First-principles data

When NaTaO3 (orthorhombic perovskite, Pnma) is measured, the formation enthalpy is -1378 kJ/mol (powder, 298 K, oxide melt solution calorimetry with thermochemical cycle). sodium tantalate (R-3) was studied in LDA (remark: doubtful: it includes the strain energy of another functional's geometry), where its heat of formation equals -2.9 eV atom⁻¹. Within LDA, ordered In0.5Ga0.5N (Pm) is found to have a heat of formation of -0.6 eV atom⁻¹. Experiment gives IrO2 (P42/mnm) a formation enthalpy of -249.4 kJ/mol, or -0.8616 eV/atom (tetragonal, 298 K). Within LDA, IrO2 (P42/mnm) (remark: doubtful: it includes the strain energy of another functional's geometry) is found to have a heat of formation of -1.2 eV atom⁻¹. In3GaSb3N (Pm) was studied in GGA-PBEsol, where its heat of formation equals 0.1 eV atom⁻¹. As measured, ZrN (Fm-3m) has a formation enthalpy of -365.5 kJ/mol (B1). Within LDA, rock-salt zirconium nitride (Fm-3m) (remark: doubtful: it includes the strain energy of another functional's geometry) is found to have a heat of formation of -2.2 eV atom⁻¹. When ZrTiO4 (alloy, Pbcn) is measured, the formation enthalpy is -2024 kJ/mol, or -3.497 eV/atom (298 K, oxide-melt solution calorimetry). Within GGA-PBE, ordered Zr0.5Ti0.5O2 (C2/m) is found to have a heat of formation of -3.2 eV atom⁻¹. ordered CsYHgSe1.5S1.5 (Cm) was studied in vdW-DF-cx, where its heat of formation equals -1.5 eV atom⁻¹. La3ScO6 (R3) was studied in LDA (remark: doubtful: it includes the strain energy of another functional's geometry), where its heat of formation equals -3.7 eV atom⁻¹.